Calculated properties

formula	symmetry	method	remark	result	experimental value
SmZnAsO	R-3m	HSE06	4f levels left out	calculated Eg (direct) 1.70 eV; calculated band gap including spin-orbit coupling 1.45 eV	SmZnAsO (P4/nmm): band gap 1.9 eV (optical)
TiPtGa	P63/mmc	PBEsol	-	rigidity modulus 60 GPa; tensile modulus 163 GPa	-